First-principles data

crystal & symmetry & system & experiment & functional & remark & result \\
\hline
PdNb$_2$Se$_3$S$_3$ & Cm, No. 8 & - & - & rVV10 & - & electronic DOS in a window of about ±0.4 eV centered on the Fermi energy 0.209 states/eV per atom; formation energy referenced to the C2/m phases of PdNb$_2$S$_6$ and PdNb$_2$Se$_6$ -3.694 meV/atom \\
Zr$_2$FeSi$_2$ & C2/m, No. 12 & neutral Fe$_{\mathrm{Si}}$ center (9-fold site), 30 atoms per supercell & - & HSE06 & - & electronic DOS in a window of about ±0.4 eV centered on the Fermi energy 0.370 states/eV per atom; spin polarization P close to the Fermi level -3.98 %; net spin magnetization integrated over the cell 15.2 Bohr magnetons; maximum atom-resolved spin moment 2.944 Bohr magnetons \\
La$_2$YRhPd$_2$Sn$_3$ & Amm2, No. 38 & (010) face, 6.5 Å thick film & - & GGA-PBEsol & - & surface energy 1.25 J m⁻² \\
Mn5Fe2Ni3 & Cmmm & - & - & GGA-PBEsol & - & B$_0$ 192 GPa \\
CaTaIr & P4/nmm, No. 129 & - & - & optPBE-vdW & - & electronic DOS in a window of about ±0.2 eV centered on the Fermi energy 0.667 states/eV per atom \\
Bi5Sb3O14 & P-1 & - & - & TPSS & - & calculated electronic band gap 1.50 eV \\
SnSi$_7$C$_8$ & Fmm2, No. 42 & P$_{\mathrm{C}}$ center (site 2 of 4), 12.5% P substitution & - & r²SCAN & - & a 6.431 angstrom; cell length b 12.87 angstrom; unit-cell parameter c 9.069 angstrom; average nearest-neighbor distance at the 4-coordinate dopant site 2.212 angstrom; relative change in mean atomic volume 7.237 % \\
CaZnTeO$_5$ & C2/c, No. 15 & (010) face, 9.2 Å thick film & - & r²SCAN & - & calculated electronic band gap 2.30 eV \\
Mg$_2$Ga$_2$Al$_3$ & C2/m, No. 12 & (001) face, 13.3 Å thick film & - & HSE06 & - & work function φ 4.18 eV \\
FeCoPt$_2$ & I4/mmm, No. 139 & - & - & GGA-PBEsol & - & atomic volume 13.2 Å³ per atom \\
Zr$_8$OsRu & P-1, No. 2 & - & - & GGA-PBEsol & - & v$_L$ (polycrystal) 4.726 km/s; v$_t$ (polycrystal) 2.467 km/s; Debye temperature derived from elastic moduli 302.8 K \\
Pd$_2$S$_3$ & Pmmn, No. 59 & nanosheet, 1-layer & - & HISS & doubtful: this k-mesh is coarse for a metal & IP 6.26 eV \\
TiPtS$_4$ & P-3m1, No. 164 & In$_{\mathrm{Ti}}$ center, 1 out of 4 & - & SCAN & - & electronic DOS in a window of about ±0.4 eV centered on the Fermi energy 0.204 states/eV per atom \\
Pb$_2$SSe & I4$_1$/amd, No. 141 & (110) face, 4.2 Å thick film & bulk PbS0.5Se0.5 (alloy, Fm-3m): band gap = 0.33 eV (300 K) & HISS+SOC & - & calculated electronic band gap 2.11 eV \\
PtPdIn & C2/m, No. 12 & (010) face, 6.2 Å thick film & - & r²SCAN & - & work function φ 4.65 eV \\
TiTaNbRu$_3$ & P4mm, No. 99 & neutral Ta$_{\mathrm{Ti}}$ center, 24 atoms per supercell & - & r²SCAN & - & average outward relaxation of the first-neighbor shell around the defect 0.012 angstrom; displacement d$_{max}$ of the most displaced host atom 0.024 angstrom \\
C15 CaRh$_2$ & - & neutral V$_{\mathrm{Ca}}$ center, supercell size: 24 atoms, chemical potential limit: Ca-rich & - & optB88-vdW & doubtful: it includes the strain energy of another functional's geometry & formation energy 3.58 eV \\
Ti$_2$PtAl$_3$ & P6$_3$/mmc, No. 194 & - & - & HSE06 & - & electronic DOS in a window of about ±0.4 eV centered on the Fermi energy 0.326 states/eV per atom; spin polarization P close to the Fermi level -10.60 %; maximum atom-resolved spin moment 1.214 Bohr magnetons \\
Ca$_2$Al$_2$Se$_5$ & P-3m1, No. 164 & P$_{\mathrm{Se}}$ center (6-fold site), 1 out of 20 & - & HSE06+D3(BJ) & doubtful: the k-mesh, or the interpolation on it, may be too coarse & calculated largest E$_g$ near the Fermi energy 1.223 eV; net spin magnetization integrated over the cell 0.000 Bohr magnetons; maximum atom-resolved spin moment 0.000 Bohr magnetons \\
ZnAlSbTe & R3m, No. 160 & (11-20) face, 8.7 Å thick film & - & HSE12 & - & E$_{vac}$ − E$_{CBM}$ 3.48 eV \\
Ta$_3$Nb$_2$TiC$_6$ & P1, No. 1 & neutral V$_{\mathrm{C}}$ center (site 1 of 6), 24 atoms per supercell & - & GGA-PBEsol & doubtful: it relaxed to a cell whose proportions differ from the given one's by over 8% & electronic DOS in a window of about ±0.4 eV centered on the Fermi energy 0.331 states/eV per atom \\
Y$_2$Pt$_5$Cu$_5$ & Pmmm, No. 47 & neutral Pt$_{\mathrm{Y}}$ center (6-fold site), 24 atoms per supercell & - & r²SCAN+SOC & - & electronic DOS in a window of about ±0.4 eV centered on the Fermi energy 0.515 states/eV per atom \\
BaRuIrAs$_2$ & I-4m2, No. 119 & (100) face, 8.2 Å thick film & - & TASK & - & electronic DOS in a window of about ±0.2 eV centered on the Fermi energy 0.491 states/eV per atom \\
CaBiAsO$_6$ & P312, No. 149 & - & - & GGA-PBEsol & - & atomic volume 13.2 Å³ per atom \\